- BeGa2O4 (space group Pnma): r2SCAN, quasi-harmonic to first order mean linear thermal expansion coefficient at 300 K from r2SCAN 6.7 10⁻⁶/K, mean linear CTE (300–1000 K, r2SCAN) 8.6 10⁻⁶/K, thermodynamic Gruneisen parameter γ$_{th}$ at T = 300 K from the r2SCAN meta-GGA 1.39, isochoric temperature derivative of pressure at 300 K from r2SCAN 4.30 MPa/K
- Na5Nd4Si4O16F (space group I-4): r2SCAN, Reuss's bound at 300 K bulk modulus (Reuss bound) at 300 K calculated with r²SCAN 96.7 GPa
- Ac3Au3As4 (space group I-43d): r2SCAN bulk modulus B 78 GPa
- Tm$_{3}$Au$_{3}$Sb$_{4}$ (space group I$\bar{4}$3d): r2SCAN, Reuss's bound at 300 K bulk modulus (Reuss bound) at 300 K calculated with r²SCAN 85.9 GPa
- RbLaHgTe$_{3}$ (space group Pnma), temperature: 300: Boltzmann equation in PET-MAD, on a structure that the potential relaxed and DFT didn't orientationally averaged κ$_{ph}$ at T = 300 K from the BTE with MLIP force constants 0.39 W/(m·K), lattice thermal conductivity along the most conductive direction at 300 K from the Boltzmann transport equation with a machine-learned potential 0.63 W/(m·K), lattice thermal conductivity along the least conductive direction at 300 K (BTE, machine-learned potential) 0.18 W/(m·K), MLIP-based Boltzmann-transport lattice thermal conductivity anisotropy (highest/lowest direction) at 300 K 3.54, directionally averaged lattice thermal conductivity κ$_{L}$ of the isotopically pure crystal at 300 K from the phonon BTE with an ML potential 0.39 W/(m·K), mean relative phonon linewidth at 300 K (BTE, machine-learning potential) 5.82 %
- (SF$_{3}$)(BF$_{4}$) (space group P6$_{3}$mc): r2SCAN+rVV10 atomic volume 15.4 Å³ per atom [expt.: (SF3)(BF4) (Pnma): volume = 13.77 Å³/atom (diffraction)]
- Pd$_{2}$S$_{3}$ (space group Pmmn): r2SCAN+rVV10 formation energy from the elements -0.27 eV/atom
- IrBO$_{3}$ (space group R$\bar{3}$c): HSE06 formation energy from the elements -1.56 eV/atom
- PbMo$_{6}$O$_{12}$ (space group R$\bar{3}$): r2SCAN formation energy from the elements -1.84 eV/atom
- CdPo (space group F-43m): r2SCAN bulk modulus B 35 GPa
- MnCu$_{7}$ (space group Fm$\bar{3}$m): PBEsol smallest principal value of the phonon-limited resistivity tensor at 300 K 8.33 micro-ohm cm, magnitude of the average transport spin polarization (electron–phonon scattering only) 0.00 %, phonon-limited current spin polarization P, maximized over direction 0.00 %
- Lu2WO6 (space group P2/c): r2SCANh static dielectric constant κ 19.8
- CdBe$_{3}$Se$_{4}$ (space group Pmn2$_{1}$), carriers: holes: a thermal average over PBEsol's bands (fitted to HSE06's, with spin-orbit coupling) HSE06 hole conductivity mass m*$_{cond}$ 0.580 m0
- MgAgAs (space group F$\bar{4}$3m): r2SCAN formation energy from the elements -0.39 eV/atom
- BaCd$_{2}$BiSb (space group Pnma): rev-vdW-DF2 magnetic moment 0.00 μB per atom
- ordered InSb$_{0.75}$P$_{0.25}$ (space group Pmm2): Meep, on r2SCAN+rVV10 polarization extinction ratio (PER) of the wire grid at 193 nm 10.8 dB, transmission of the wire grid at 193 nm 28 %
- SrO$_{2}$ (space group Immm): r2SCAN magnetic moment 0.00 μB per atom
- Tl5SrTiVS8 (space group P2): r2SCAN+rVV10 pressure dependence of the mean index of refraction d⟨n⟩/dP 55.34 10⁻³ per GPa, largest longitudinal-mode acousto-optic figure of merit 210.59 10⁻¹⁵ s³/kg, maximum Brillouin figure of merit n⁷p²/(ρv) 4250 10⁻⁹ m² s/kg
- SiC (space group P6222), gap: HSE06, wavelength: 589, thickness: 500: r2SCAN with independent particles and HSE06's gap, at 589 nm n at 589 nm (for ħω < direct E$_{g}$) 3.18, Δn at 589 nm (for hν < direct E$_{g}$) 0.013
- NaFe4P12 (space group Im-3): r2SCAN atomic volume 13.9 Å³ per atom
- Ca2OBr2 (space group P21/c), gap: G0W0: G₀W₀@r2SCAN calculated G0W0 direct quasiparticle gap 6.36 eV
- La$_{2}$NiIrB$_{2}$ (space group P2$_{1}$): PBEsol formation energy from the elements -0.52 eV/atom
- BeSnSb2 (space group I-42d): perturbation theory (r2SCAN) high-frequency dielectric constant used as input to AMSET 14.0
- RbAu$_{2}$Ga (space group Pmna): r2SCAN atomic volume 26.0 Å³ per atom
- HgInAlTe$_{4}$ (space group I$\bar{4}$): HSE06+D3 atomic volume 32.2 Å³ per atom
- (SOF$_{3}$)(BF$_{4}$) (space group R3): HSE06+D3 formation energy from the elements -2.14 eV/atom
- GaO (space group Pnnm): r2SCAN formation energy from the elements -1.73 eV/atom
- Nb$_{4}$Tc$_{4}$H (space group P4/mmm): r2SCAN mass per unit volume 9.72 g/cm³, energy relative to competing phases 59 meV/atom, E$_{coh}$ 6.22 eV/atom, DOS at E$_{F}$ 0.46 per eV per atom
- Sc$_{3}$InO$_{6}$ (space group Ia$\bar{3}$): r2SCAN bulk modulus B 180 GPa
- Sr$_{3}$Al$_{2}$Si$_{3}$O$_{12}$ (space group Ia$\bar{3}$d): HSE06 calculated smallest direct gap 6.41 eV
- NaNO (space group P2$_{1}$/c): G₀W₀@r2SCAN calculated G0W0 direct quasiparticle gap 7.04 eV
- K$_{4}$Sn$_{3}$Nb$_{8}$O$_{24}$ (space group R3m): r2SCAN magnetic moment 0.00 μB per atom